{"compound": "cubic PdAl", "space_group": "No. 198", "method": "PET-OMAD-S (machine-learned potential)", "cell volume per atom [A^3/atom]": 14}
{"compound": "orthorhombic Mg₂Ni₂Al", "space_group": "No. 71", "method": "BEEF-vdW", "cell volume per atom [A^3/atom]": 16}
{"compound": "monoclinic Cs₂NiRhS₄", "space_group": "No. 13", "system": "uniaxially strained by -2% along [010]", "method": "SevenNet-l3i5 (machine-learned potential)", "cell volume per atom [A^3/atom]": 23}
{"compound": "TiMnFePt", "space_group": "Pmmm", "system": "-1.2% uniaxial strain along [001]", "method": "CHGNet 0.3.0 (machine-learned potential)", "cell volume per atom [A^3/atom]": 14}
{"compound": "L12 PtCu₃", "system": "uniaxially strained by -3% along [110]", "method": "r2SCAN", "cell volume per atom [A^3/atom]": 12}
{"compound": "monoclinic Ca₂Pd₆Ga", "space_group": "No. 12", "system": "uniaxially strained by +1% along [100]", "method": "PET-OMAD-S (machine-learned potential)", "cell volume per atom [A^3/atom]": 18}
{"compound": "Cu2Au3Sn", "space_group": "Cmmm", "method": "r2SCAN", "cell volume per atom [A^3/atom]": 16}
{"compound": "orthorhombic boron monoselenide", "space_group": "No. 42", "method": "rev-vdW-DF2", "cell volume per atom [A^3/atom]": 16}
{"compound": "orthorhombic Ti₂MoGe₂Si₄", "space_group": "No. 21", "system": "under biaxial strain of -0.75% in the (100) plane", "method": "PET-OMAD-S (machine-learned potential)", "cell volume per atom [A^3/atom]": 14}
{"compound": "Nb3Co4Ge4", "space_group": "Immm", "method": "r2SCAN", "cell volume per atom [A^3/atom]": 14}
{"compound": "Ga5H9", "space_group": "I4mm", "system": "at 2 GPa", "method": "rev-vdW-DF2", "cell volume per atom [A^3/atom]": 14}
{"compound": "AgCuCoSn", "space_group": "Pmmm", "method": "PBEsol+SOC", "cell volume per atom [A^3/atom]": 14}
{"compound": "tetragonal RbKCu₂C₄", "space_group": "No. 115", "method": "PBEsol", "cell volume per atom [A^3/atom]": 23}
{"compound": "monoclinic Pt₂AgAuGa₄", "space_group": "No. 6", "system": "under biaxial strain of +2% in the (010) plane", "method": "PBEsol", "cell volume per atom [A^3/atom]": 17}
{"compound": "rhombohedral Sn₄SSe₂Te", "space_group": "No. 160", "method": "r2SCAN", "cell volume per atom [A^3/atom]": 28}
{"compound": "ScAl5B2N8", "space_group": "P3m1", "method": "PBEsol", "cell volume per atom [A^3/atom]": 10}
{"compound": "OsPt6Ni", "space_group": "P4/mmm", "method": "PBEsol", "cell volume per atom [A^3/atom]": 14}
{"compound": "cubic AuCu₂Al", "space_group": "No. 216", "method": "EAM (force field)", "cell volume per atom [A^3/atom]": 14}
{"compound": "Zn2In3MnS8", "space_group": "R-3m", "method": "SevenNet-l3i5 (machine-learned potential)", "cell volume per atom [A^3/atom]": 21}
{"compound": "cubic Ba₂UNiO₆", "space_group": "No. 225", "method": "PBEsol+U", "cell volume per atom [A^3/atom]": 14}
{"compound": "CaMgCo2Si2", "space_group": "P-3m1", "method": "PET-OMat-S (machine-learned potential)", "cell volume per atom [A^3/atom]": 16}
{"compound": "carbon dioxide phase III", "system": "at 2 GPa", "method": "PBEsol+D3", "cell volume per atom [A^3/atom]": 12, "observed": "CO2 (Pa-3) at ambient pressure: volume 14.82 Å³/atom (150 K, diffraction)"}
{"compound": "trigonal VPt₂S₂Se₄", "space_group": "No. 156", "system": "ferromagnetic (101̄0) sheets with alternating magnetization", "method": "rev-vdW-DF2", "cell volume per atom [A^3/atom]": 20}
{"compound": "cubic CuInF₄", "space_group": "No. 215", "system": "at 4 GPa", "method": "r2SCAN", "cell volume per atom [A^3/atom]": 16}